First-principles data

Lu3AlO6 (space group P21/m, no. 11) was studied in r2SCAN+rVV10, where its cell volume per atom equals 12.3 Å³/atom.
the Ca2BiF(100) surface (space group P21/c, no. 14) was studied in r²SCAN, where its E_surf equals 0.50 J/m².
Mo3Cr2MnB4 (space group Pm, no. 6) was studied in r²SCAN, where its calculated band gap equals 0.00 eV.
Within G₀W₀@r2SCAN, TiSnO4 (space group Cmmm, no. 65) is found to have a calculated minimum direct G0W0 band gap without excitonic effects of 3.70 eV.
Within r²SCAN, Mg30CdZnO32 (space group P4/mmm, no. 123) is found to have a magnetization M of 0.00 μ_B/atom.
Cu10In7 (space group C2/m, no. 12) was studied in r²SCAN, where its formation enthalpy equals -0.05 eV per atom.
Within r2SCAN+U, LiCrVO4 (space group Imma, no. 74) is found to have a cell volume per atom of 10.1 Å³/atom.
Within r²SCAN, Rb2AgScBr6 (space group Fm-3m, no. 225) is found to have a calculated band gap of 3.21 eV.
Mg2CdZnSe4 (space group I-42m, no. 121) (temperature: 300) was studied in HSE06, where its highest principal lattice thermal conductivity at 300 K from the Peierls–Boltzmann equation with the HSE06 hybrid functional equals 8.53 W m⁻¹ K⁻¹, its isotopically pure mean κL at 300 K (HSE06, BTE) equals 8.28 W m⁻¹ K⁻¹, its 4-phonon scattering normalised by total scattering for heat-transporting modes at 300 K (phonon Boltzmann equation, HSE06 hybrid DFT) equals 15.2 %, its MFP below which phonons contribute 50% of κ_lat at 300 K (HSE06, BTE) equals 120.4 nm, its κph(300 K) along a from HSE06 Boltzmann transport calculations equals 8.53 W m⁻¹ K⁻¹ and its lattice contribution to the thermal conductivity along b at 300 K (Boltzmann transport, HSE06 hybrid functional) equals 8.53 W m⁻¹ K⁻¹.
the Hf4Os3Ir(211) surface (space group Im-3m, no. 229) was studied in r²SCAN, where its E_surf equals 2.61 J/m².
YMn2Pd9 (space group P4/mmm) was studied in r²SCAN, where its largest local moment equals 4.19 μ_B, its magnetisation μ0M equals 0.00 T, its magnitude of the spin polarization at the Fermi level equals 0.00 % and its magnetic energy difference ΔE = E_other − EFM (lowest-energy other order) equals -8 meV per magnetic atom.
Within r²SCAN, Sc2Al (space group P63/mmc, no. 194) (remark: the magnetic order is undecided) is found to have a largest local moment of 0.32 μ_B, a magnetisation μ0M of 0.14 T, a magnitude of the spin polarization at the Fermi level of 53 % and a magnetic energy difference ΔE = E_other − EFM (lowest-energy other order) of 4 meV per magnetic atom.
Co2Te3O8 (space group C2/c, no. 15) was studied in r2SCAN+U+rVV10, where its largest local moment equals 2.58 μ_B, its magnetisation μ0M equals 0.00 T and its magnetic energy difference ΔE = E_other − EFM (lowest-energy other order) equals -16 meV per magnetic atom.
Within Boltzmann equation in r2SCAN, ScP5O14 (space group Pnma, no. 62) is found to have a wave-like tunneling fraction of the lattice thermal conductivity at 300 K from the Boltzmann transport equation with r2SCAN of 33.75 % and a mean relative phonon linewidth at 300 K (r2SCAN) of 2.7 %.
Within r²SCAN, NaGeTaO5 (space group C2/c, no. 15) is found to have a cell volume per atom of 12.8 Å³/atom. Experiment gives it a volume of 12.75 Å³/atom (diffraction).
Within r2SCAN+rVV10, for the best-conducting or the mean polarisation, La3Au2N (space group Cmcm, no. 63) (remark: above a zero of ε1 at 2.23 eV that is too damped to count) is found to have a lowest plasmon resonance energy (max-conductivity or avg. polarization) of 11.76 eV.
Zr2GeN (space group P63/mmc, no. 194) was studied in anisotropic Eliashberg theory in r2SCAN, where its r2SCAN superconducting critical temperature from the anisotropic Eliashberg equations with any spin–orbit coupling (SOC) correction applied equals 3.9 K.
Sc3Te4 (space group R3m, no. 160) was studied in Eliashberg theory (on r2SCAN's linear response, with PBEsol's spin-orbit correction), where its Sommerfeld constant from r2SCAN with any spin-orbit coupling correction included equals 7.69 mJ/(mol K²), its r2SCAN superconducting critical temperature from the anisotropic Eliashberg equations with any spin–orbit coupling (SOC) correction applied equals 0.0 K, its electron-phonon coupling constant λ equals 0.33, its superconducting critical temperature Tc from the isotropic Eliashberg equations equals 0.0 K, its product λ⟨ω²⟩ of EPC constant and mean square phonon frequency in r2SCAN, with any SOC correction equals 92 meV² and its logarithmic average phonon frequency ω_log in r2SCAN, including any spin-orbit correction equals 13.8 meV.
PrMn2Si2 (space group I4/mmm, no. 139) was studied in r²SCAN, where its rigidity modulus equals 69 GPa and its Young's modulus equals 165 GPa.
Within r²SCAN, SnIrTe (space group P21/c, no. 14) is found to have a bulk modulus of 117 GPa.
Within r²SCAN, Ca5NbN5 (space group Pbcm, no. 57) is found to have a κph,a (300 K, r2SCAN BTE) of 4.07 W m⁻¹ K⁻¹, a b-axis lattice thermal conductivity at 300 K from the Boltzmann transport equation with r2SCAN of 3.70 W m⁻¹ K⁻¹, a lattice thermal conductivity along the c axis at 300 K (BTE, r2SCAN) of 5.24 W m⁻¹ K⁻¹, a phonon mean free path at which the normalized cumulative κL reaches 0.5 (BTE with r2SCAN, T = 300 K) of 30.0 nm, a directionally averaged lattice thermal conductivity κl at 300 K for a monoisotopic composition (Peierls–Boltzmann equation, r2SCAN) of 4.40 W m⁻¹ K⁻¹ and a τ_4ph⁻¹/τ_tot⁻¹ for heat-carrying modes (r2SCAN-BTE, T = 300 K) of 4.7 %.
Within r2SCAN+U, CuFe2V3O12 (space group P-1) is found to have a rigidity modulus of 34 GPa and a Young's modulus of 88 GPa.
Within r²SCAN, the sphalerite-type cadmium(II) selenide(211) surface is found to have an E_surf of 0.52 J/m².
Within r²SCAN, AlZr4N3 (space group P63/mmc, no. 194) is found to have a cell volume per atom of 14.2 Å³/atom.